{"formula": "α-AlF₃", "xc": "AM05", "mean atomic volume [Å3/atom]": 11, "expt.": "volume = 10.90 Å³/atom (diffraction)"}
{"formula": "ordered Ge₀.₅Si₁.₅C₃", "sg": "Cm", "case": "(010) biaxial strain, ε = -1.2%", "xc": "CHGNet 0.3.0 (machine-learned potential)", "remark": "doubtful: it relaxed to a cell whose proportions differ from the given one's by over 8%", "mean atomic volume [Å3/atom]": 10}
{"formula": "Hf3TiB4", "sg": "Cmmm", "xc": "MACE-MPA-0 (machine-learned potential)", "mean atomic volume [Å3/atom]": 14}
{"formula": "NiCr2Se4", "sg": "Fd-3m", "xc": "MACE-MPA-0 (machine-learned potential)", "mean atomic volume [Å3/atom]": 19}
{"formula": "diamond cubic Si", "sg": "Fd3̄m", "xc": "GFN1-xTB (tight binding)", "mean atomic volume [Å3/atom]": 22, "expt.": "volume = 20.02 Å³/atom (diffraction)"}
{"formula": "NbMoRu₆", "sg": "P4/mmm", "case": "(001) biaxial strain, ε = +1%", "xc": "GGA-PBE", "mean atomic volume [Å3/atom]": 15}
{"formula": "ScTi6W", "sg": "P-6m2", "xc": "GGA-PBE", "mean atomic volume [Å3/atom]": 18}
{"formula": "MnSe", "sg": "P63/mmc", "xc": "revPBE", "remark": "not the ground state; doubtful", "mean atomic volume [Å3/atom]": 21, "expt.": "MnSe (P63mc): volume = 24.70 Å³/atom (diffraction)"}
{"formula": "cubic TiS₂", "sg": "Fd3̄m", "case": "(001) biaxial strain, ε = +0.75%", "xc": "GGA-PBEsol", "mean atomic volume [Å3/atom]": 19, "expt.": "unstrained TiS2 (C2/m): volume = 39.12 Å³/atom (diffraction)"}
{"formula": "K₂PdC₂", "sg": "P3̄m1", "case": "under uniaxial strain of -1.2% in the [0001] direction", "xc": "PET-MAD-S 1.6 (machine-learned potential)", "mean atomic volume [Å3/atom]": 24}
{"formula": "ScGe2TaO6", "sg": "Fm-3m", "case": "at 8 GPa", "xc": "SevenNet-l3i5 (machine-learned potential)", "mean atomic volume [Å3/atom]": 12}
{"formula": "Ru₂B₃", "sg": "P6₃/mmc", "case": "(101̄0) biaxial strain, ε = -1%", "xc": "DFT-LDA", "mean atomic volume [Å3/atom]": 9, "expt.": "unstrained Ru2B3 (P63/mmc): volume = 9.36 Å³/atom (diffraction)"}
{"formula": "CoCu", "sg": "P3m1", "xc": "MACE-MPA-0 (machine-learned potential)", "mean atomic volume [Å3/atom]": 11}
{"formula": "Mn4O3S3", "sg": "R32", "case": "-1.5% biaxial strain in the (0001) plane", "xc": "MACE-MPA-0 (machine-learned potential)", "mean atomic volume [Å3/atom]": 15}
{"formula": "ordered Si₀.₁₂₅Ge₀.₈₇₅", "sg": "P3m1", "case": "under uniaxial strain of -4.5% in the [0001] direction", "xc": "r²SCAN", "mean atomic volume [Å3/atom]": 22}
{"formula": "MgGeN₂", "sg": "R3̄m", "case": "(0001) biaxial strain, ε = -1%", "xc": "MACE-MPA-0+D3(BJ) (machine-learned potential)", "mean atomic volume [Å3/atom]": 9}